DFT results

| formula | symmetry | method | remark | result | lab value |
|---|---|---|---|---|---|
| Ruddlesden-Popper strontium orthotitanate | - | PBE | - | density 4.883 g/cm3; mean distance to the closest neighbouring atom 2.126 Å; lattice parameter a 3.924 Å; cell length c 12.68 Å; average Ti-site bond length (6 nearest neighbors) 1.976 Å | density 4.7 g/cm³, a = 3.884, c = 12.589 Å (295 K, powder XRD) |
| Ti2Si3C3Sn2 | R3m, #160 | LDA | - | density 5.039 g/cm3; mean distance to the closest neighbouring atom 2.121 Å; lattice parameter a 3.129 Å; cell length c 52.86 Å; Ti-site bond distance averaged over the first neighbor shell 2.902 Å | - |
| Sn5Si3 | P3m1, #156 | r²SCAN | - | density 4.834 g/cm3; mean distance to the closest neighbouring atom 2.605 Å; lattice parameter a 4.330 Å; cell length c 28.68 Å; average Sn-site bond length (4 nearest neighbors) 2.728 Å | - |
| Hf2S3Se | P3m1 | PBE+D3(BJ) | - | density 6.654 g/cm3; mean distance to the closest neighbouring atom 2.581 Å; lattice parameter a 3.541 Å; cell length c 12.23 Å; average Hf-site bond length (6 nearest neighbors) 2.593 Å | - |
| GaS | R-3m | PBE+D3(BJ) | - | density 3.930 g/cm3; mean distance to the closest neighbouring atom 2.343 Å; lattice parameter a 3.597 Å; cell length c 23.03 Å; shortest distance between gallium and a neighbouring atom 2.343 Å | a = 3.605, c = 23.45 Å (3-layer polytype, powder X-ray diffraction); GaS (hexagonal (lamellar), P63/mmc): density 3.86 g/cm³ |
| BiAlO3 | R3m | PBE | - | density 8.139 g/cm3; mean distance to the closest neighbouring atom 1.958 Å; lattice parameter a 5.427 Å; cell length c 6.814 Å; average Al-site bond length (6 nearest neighbors) 1.943 Å | BiAlO3 (perovskite, R3c): density 8.201 g/cm³ (from unit-cell volume) |
| LiRhCuBi | F-43m, #216 | PBEsol | - | density 10.04 g/cm3; mean distance to the closest neighbouring atom 2.738 Å; lattice parameter a 6.323 Å; average Cu-site bond length (8 nearest neighbors) 2.738 Å | - |
| TiRuTe | F-43m, #216 | PBEsol | - | density 8.268 g/cm3; mean distance to the closest neighbouring atom 2.623 Å; lattice parameter a 6.057 Å; average Ru-site bond length (8 nearest neighbors) 2.623 Å | - |
| PbGe2Se3 | P-3m1, #164 | PBE | - | density 6.519 g/cm3; mean distance to the closest neighbouring atom 2.890 Å; lattice parameter a 4.119 Å; cell length c 10.22 Å; average Ge-site bond length (6 nearest neighbors) 2.855 Å | - |
| Ga7Sb6As | R3m, #160 | PBE | - | density 5.264 g/cm3; mean distance to the closest neighbouring atom 2.645 Å; lattice parameter a 4.354 Å; cell length c 74.56 Å; average Sb-site bond length (4 nearest neighbors) 2.679 Å | - |
| MnPbS2 | C2/m, #12 | PBE | - | density 6.244 g/cm3; mean distance to the closest neighbouring atom 2.708 Å; lattice parameter a 6.757 Å; lattice constant b 3.889 Å; cell length c 6.984 Å; conventional-cell β 109.0 ° | - |
| Li2Mn3VO8 | C2/m, #12 | PBE | - | density 4.207 g/cm3; mean distance to the closest neighbouring atom 1.927 Å; lattice parameter a 9.981 Å; lattice constant b 5.938 Å; cell length c 5.812 Å; conventional-cell β 125.0 ° | - |
| La4S3Te3 | R3m, #160 | PBE+D3(BJ) | - | density 5.307 g/cm3; mean distance to the closest neighbouring atom 3.008 Å; lattice parameter a 4.411 Å; cell length c 57.64 Å; average La-site bond length (6 nearest neighbors) 3.044 Å | - |
| Ni4GaAl3 | P4/mmm, #123 | PBEsol | - | density 6.800 g/cm3; mean distance to the closest neighbouring atom 2.480 Å; lattice parameter a 5.713 Å; cell length c 2.884 Å; average Ga-site bond length (8 nearest neighbors) 2.484 Å | - |
| LaAgSeTe | P2_1/c, #14 | PBE | - | density 6.932 g/cm3; mean distance to the closest neighbouring atom 2.784 Å; lattice parameter a 6.827 Å; lattice constant b 8.019 Å; cell length c 7.965 Å; conventional-cell β 94.94 ° | - |
| Hf2CrCN2 | I4/mmm, #139 | PBEsol | not the ground state | density 11.52 g/cm3; mean distance to the closest neighbouring atom 2.159 Å; lattice parameter a 3.103 Å; cell length c 13.44 Å; average Cr-site bond length (6 nearest neighbors) 2.201 Å | - |
| WTeO6 | P4/mbm, #127 | PBEsol | - | density 6.439 g/cm3; mean distance to the closest neighbouring atom 1.906 Å; lattice parameter a 5.258 Å; cell length c 7.601 Å; average Te-site bond length (5 nearest neighbors) 1.919 Å | - |
| Cd3S2Se | P3m1, #156 | r²SCAN | - | density 5.003 g/cm3; mean distance to the closest neighbouring atom 2.564 Å; lattice parameter a 4.219 Å; cell length c 20.68 Å; average Cd-site bond length (4 nearest neighbors) 2.585 Å | - |
| SrAl2NbO6 | I-42m, #121 | r²SCAN | - | density 5.494 g/cm3; mean distance to the closest neighbouring atom 1.978 Å; lattice parameter a 5.139 Å; cell length c 7.566 Å; average Nb-site bond length (4 nearest neighbors) 2.089 Å | - |
| indium sesquioxide (In2O3) | R-3, #148 | PBEsol | - | density 6.818 g/cm3; mean distance to the closest neighbouring atom 2.126 Å; lattice parameter a 5.555 Å; cell length c 15.18 Å; average In-site bond length (6 nearest neighbors) 2.204 Å | In2O3 (phase not stated): density 7.179 g/cm³ (cubic) |
| GeScSbS4 | I-4m2, #119 | PBE | - | density 3.917 g/cm3; mean distance to the closest neighbouring atom 2.633 Å; lattice parameter a 5.388 Å; cell length c 10.73 Å; average Sc-site bond length (6 nearest neighbors) 2.647 Å | - |
| GaAlNSb | Pmm2, #25 | PBEsol | - | density 5.290 g/cm3; mean distance to the closest neighbouring atom 2.135 Å; lattice parameter a 3.224 Å; lattice constant b 3.986 Å; cell length c 5.679 Å; average N-site bond length (4 nearest neighbors) 1.998 Å | - |
| MgSnZn2O4 | P3m1, #156 | PBEsol | - | density 5.289 g/cm3; mean distance to the closest neighbouring atom 2.010 Å; lattice parameter a 3.277 Å; cell length c 11.40 Å; average Sn-site bond length (4 nearest neighbors) 2.317 Å | - |
| La3TiO6 | P-62m, #189 | r²SCAN | - | density 4.601 g/cm3; mean distance to the closest neighbouring atom 2.135 Å; lattice parameter a 7.301 Å; cell length c 4.382 Å; average La-site bond length (5 nearest neighbors) 2.390 Å | - |